First-principles data

* AlN6Sc5(1 0 0) surface (#12), 6.6 Å slab: HSE06+D3(BJ) E_vac − E_VBM 3.75 eV
* clausthalite (PbSe), (1 1 0) surface plane, 13.1 Å slab: PBEsol E_vac − E_VBM 4.76 eV
* AsBi2S3SbTe3, free-standing 2D crystal: HSE06 (remark: doubtful) E_vac − E_VBM 6.35 eV
* zinc-blende GaSb(1 1 0) surface, 12.8 Å slab: PBE E_vac − E_VBM 4.37 eV [experiment: ionisation energy 4.91 eV ((110) face)]
* SSeW (#8), free-standing 2D crystal, 1-layer: HSE06@PBE E_vac − E_VBM 5.51 eV
* GeS4Sc2(1 0 0) surface (#119), 7.8 Å slab: LDA E_vac − E_VBM 4.78 eV
* W2Mo2Se7Te (Pm), sheet, 2 layers: LDA (remark: doubtful) E_vac − E_VBM 5.34 eV
* HfReS2Te2 (Imm2), (110) surface, 5.3 Å film: PBE E_vac − E_VBM 5.08 eV
* TiZrO4 (P-421m), (100) surface, 9.5 Å film: PBE E_vac − E_VBM 7.43 eV
* As2Ga2InSb(11-20) surface (#156), 4.3 Å slab: LDA E_vac − E_VBM 5.21 eV
* AsIn5P2Sb2(11-20) surface (#160), 8.7 Å slab: r²SCAN E_vac − E_VBM 5.07 eV
* wurtzite TeZn(11-20) surface (#186), 6.5 Å slab: WC E_vac − E_VBM 5.53 eV [experiment: TeZn (phase not stated): ionisation energy 5.76 eV (photothreshold)]
* Hf4Se10Zr (#12), free-standing 2D crystal, 1-layer: LAK E_vac − E_VBM 5.96 eV
* CaF2 (Pnma), (001) surface, 7.0 Å film: PBE0@PBE E_vac − E_VBM 10.28 eV [experiment: CaF2 (Fm-3m): ionisation energy 11.96 eV (printed as work function, counted from valence band top)]
* CdTe2Zn(1 1 0) surface (#122), 4.5 Å slab: HSE06@PBE E_vac − E_VBM 5.84 eV
* Ge2SSe (Pmc21), sheet, 3 layers: optB86b-vdW (remark: doubtful) E_vac − E_VBM 4.71 eV [experiment: Ge2SSe (alloy, Pnma): ionisation energy 5.6 eV (XPS)]